DFT results

DFT-r2SCAN run on jacutingaite (Pt2HgSe3), Li at the Pt position (4-fold site), 1/12 substitution finished: cell parameter a = 7.440 Å, c = 5.380 Å, average distance from the dopant site to its 4 nearest neighbors = 2.563 Å, ΔV_atom/V_atom = -0.236 %
DFT-PBEsol run on magnesium zinc oxide (MgZn5O6) [#156], N at the O position (site 3 of 6), 5.56% N-doped finished: cell parameter a = 3.245 Å, c = 15.69 Å, average distance from the dopant site to its 4 nearest neighbors = 1.994 Å, ΔV_atom/V_atom = 0.544 %
DFT-PBE run on GeSnI4, two-dimensional structure finished: cell parameter a = 4.422 Å, lattice parameter b = 7.733 Å, thickness between the outermost atoms = 3.654 Å
DFT-r2SCAN run on V3S4 (trivanadium tetrasulfide) [#176] finished: cell parameter a = 9.088 Å, c = 3.235 Å, volumetric mass density = 4.034 g/cc, average nearest-neighbour interatomic distance = 2.334 Å, minimum nearest-neighbour distance = 2.316 Å; vs experimental value: a = 9.099, c = 3.297 Å (100 K, diffraction)
DFT-PBEsol run on Cd-In compound Cd5In3 [#156], Mg at the Cd position (site 4 of 5), 20% Mg-doped finished: cell parameter a = 3.208 Å, c = 20.45 Å, average distance from the dopant site to its 12 nearest neighbors = 3.109 Å, ΔV_atom/V_atom = 0.421 %
DFT-PBEsol run on tantalum niobium titanium nitride (TaNbTiN3) [#143] finished: cell parameter a = 5.143 Å, c = 2.845 Å
DFT-PBEsol run on zirconium cobalt aluminum antimonide (Zr6CoAlSb) [#189] finished: cell parameter a = 7.832 Å, c = 6.795 Å, volumetric mass density = 6.946 g/cc, average nearest-neighbour interatomic distance = 2.754 Å, average nearest-neighbor distance around Al (CN = 9) = 2.930 Å
DFT-PBE run on Sn2SiGe3 [#156], Ga at the Sn position (site 2 of 2), 1/8 substitution finished: cell parameter a = 4.204 Å, c = 10.42 Å, average distance from the dopant site to its 4 nearest neighbors = 2.528 Å, ΔV_atom/V_atom = -2.152 %
DFT-PBEsol run on beta-beryllium oxide finished: cell parameter a = 4.608 Å, c = 2.687 Å; vs experimental value: a = 4.75, c = 2.74 Å (β, high-temperature phase, prepared at 2100 C, X-ray diffraction)
DFT-PBEsol run on CuO (cupric oxide), two-dimensional structure finished: cell parameter a = 3.813 Å, average nearest-neighbour interatomic distance = 1.923 Å, thickness between the outermost atoms = 0.508 Å, average nearest-neighbor distance around O (CN = 4) = 1.923 Å
DFT (LDA) run on Si3As4 [#215], S at the As position, 1/16 substitution finished: cell parameter a = 5.233 Å, average distance from the dopant site to its 3 nearest neighbors = 2.297 Å, ΔV_atom/V_atom = -1.128 %
DFT-PBE run on RuCuAl [F-43m] finished: cell parameter a = 5.679 Å
DFT-PBEsol run on Ni4Si3Ge [#6] finished: cell parameter a = 5.181 Å, lattice parameter b = 3.358 Å, c = 5.585 Å, cell angle beta (conventional cell) = 90.07 °
PBE+D3(BJ) run on zirconium tin sulfide (ZrSnS4) [#10] finished: cell parameter a = 5.706 Å, lattice parameter b = 3.639 Å, c = 6.404 Å, volumetric mass density = 4.226 g/cc, average nearest-neighbour interatomic distance = 2.555 Å, cell angle beta (conventional cell) = 91.97 °
DFT-r2SCAN run on HfZr2CN2 [#156] finished: cell parameter a = 3.259 Å, c = 7.968 Å
DFT-PBE run on yttrium magnesium zinc selenide (Y4MgZnSe8) [#119], As at the Se position (next to 1 Mg and 3 Y), 1/16 substitution finished: cell parameter a = 8.186 Å, c = 11.67 Å, average distance from the dopant site to its 4 nearest neighbors = 2.801 Å, ΔV_atom/V_atom = 0.056 %